Computed values

## C26H18Se2 (space group P-1, #2), under 0.5 GPa
HSE06+D3(BJ) results
remark: doubtful
hole conductivity effective mass (directional harmonic mean): 3.213 m0

## Na3TaF8 (space group C2/c)
GW (G₀W₀@PBE) results
theoretical energy gap: 9.04 eV

## Cs2MoI3Br3 (space group P-3m1), +2% biaxial strain in the (0001) plane, other dimensions held
r²SCAN results
density of states within about 0.4 eV of the Fermi energy: 0.492 states/eV per atom
spin polarization near E_F: 76.00 %
highest spin moment of any atom: 1.908 Bohr magnetons
strain-induced change in total energy: 2.630 meV atom⁻¹
average in-plane stress (tensile positive): 0.575 GPa

## molybdenum boride (MoB) (space group I41/amd, #141), under 4 GPa
PET-MAD-S 1.6 (machine-learned potential) results
volume: 10.1 Å³/atom
measured: MoB (I41/amd) at ambient pressure: volume 10.23 Å³/atom (diffraction)

## LuPt2Ni (space group P4/mmm)
r²SCAN results
polycrystalline longitudinal elastic wave velocity v_l: 4.240 km/s
polycrystalline shear wave velocity: 2.262 km/s
Debye temperature from elastic constants: 300.1 K

## Bi2 Ge1 Mg1 (space group P4/mmm, #123), using the MgSnBi2 cell parameters
r²SCAN results
nearest-neighbor distance averaged over all atoms: 3.344 angstrom
mean bond length between the Ge site and its 10 nearest neighbours: 3.356 angstrom

## Fe2Co2Cu5Au3 intermetallic (space group Cm, #8), -1.5% biaxial strain parallel to (001)
GGA-PBEsol results
lattice parameter a: 6.944 angstrom
lattice parameter b: 7.642 angstrom
c: 5.972 angstrom
density: 12.46 g/cm^3
nearest-neighbor distance averaged over all atoms: 2.472 angstrom
minimum first-shell coordination distance d_min of Co: 2.337 angstrom

## BaMgF4 (space group Cmcm)
r²SCAN results
volume: 14.1 Å³/atom
measured: BaMgF4 (Cmc21): volume 14.44 Å³/atom (100 K, diffraction)